Calculated properties

Task: estimate the SevenNet-0 (machine-learned potential) result for BaSr2Hf3O9 (P4/mmm).
Answer: formation energy per atom -3.4 eV/atom

Q: What does PET-OMat-S (machine-learned potential) give for SbNbS4 (Cm) (remark: doubtful: it includes the strain energy of another functional's geometry)?
A: The formation energy per atom is -0.4 eV/atom.

Task: estimate the r²SCAN+D3(BJ) result for ordered In₀.₅Ga₀.₅S₀.₁₂₅Se₀.₈₇₅ (Pm) (uniaxially strained by +2.4% along [010], zero transverse strain).
Answer: mean nearest-neighbor separation 2.538 angstrom, d_min(In–first shell) 2.611 angstrom and longest In–X distance (X = first-shell neighbor) 2.622 angstrom

Measurements on GaAl3N4 (alloy, P63mc) find a band gap of 5.2 eV (film, doped, 295 K, photoluminescence).
Task: estimate the PBE0@PBE result for GaAl3N4 (P3m1) (+3% biaxial strain in the (0001) plane).
Answer: theoretical VBM–CBM gap 4.9 eV

Task: estimate the SevenNet-l3i5 (machine-learned potential) result for ordered Cd₀.₆Zn₀.₄S (I4/mmm) (remark: without LO-TO splitting).
Answer: highest Γ-point phonon frequency 272 cm-1

In the lab, unstrained K2Te3 (Pnma) shows a volume of 37.70 Å³/atom (diffraction).
Task: estimate the GGA-PBE result for K2Te3 (Pnma) (+1.5% biaxial strain in the (001) plane).
Answer: atomic volume 40 Å3/atom

Task: estimate the GGA-PBE result for Fe2P-type BaCl₂ (uniaxially strained by -3% along [0001], zero transverse strain).
Answer: total energy per atom referenced to zero strain 4.956 meV atom⁻¹ and tension-positive uniaxial stress -1.541 GPa

Q: What does HSE03 give for CdPbSeTe (P3m1)?
A: The theoretical smallest direct gap is 1.973 eV.

Task: estimate the GGA-PBE result for W₆Ir₅Pt (Pmm2) (at 5 GPa).
Answer: near-Fermi-level density of states (DOS, window half-width ≈ 0.4 eV) 0.565 states/eV per atom

In experiments on Sr2CuWO6 (I4/m), the ordered moment is 0.57 μB (for Cu, 3 K, high-flux neutron powder diffraction).
Task: estimate the MS2 result for Sr₂CuWO₆ (Fm-3m).
Answer: near-Fermi-level density of states (DOS, window half-width ≈ 0.2 eV) 0.204 states/eV per atom, spin polarization near the Fermi level -100 % and largest atomic spin magnetic moment 0.701 μ_B

Q: What does MS2 give for Lu2Si2O7 (Fd-3m) (-0.5% uniaxial strain along [110]) (remark: doubtful)?
A: The hole effective mass m_h* harmonically averaged over directions is 1.332 m₀.

Q: What does GGA-PBEsol give for HfCrAs₄ (Cm)?
A: The density is 8.595 g/cm^3, the mean nearest-neighbor separation is 2.554 angstrom, the length of lattice vector a is 9.191 angstrom, the unit-cell parameter b is 3.301 angstrom, the lattice constant c is 7.716 angstrom and the conventional unit cell angle β is 119.0 °.

Task: estimate the GGA-PBE result for A15 Nb3Pt (Pm-3n) (-2% uniaxial strain along [110]).
Answer: near-Fermi-level density of states (DOS, window half-width ≈ 0.2 eV) 1.194 states/eV per atom

Experimentally, GaN (P63mc) has a static permittivity of 9 (wurtzite).
Task: estimate the GGA-PBEsol result for GaN.
Answer: ε_s 10

Q: What does SevenNet-0 (machine-learned potential) give for ScTaO4 (P21/c) (remark: without LO-TO splitting)?
A: The highest Γ-point phonon frequency is 825 cm-1.

Q: What does GGA-PBEsol give for Lu2AgTl (Fm-3m)?
A: The theoretical VBM–CBM gap is 0.0 eV.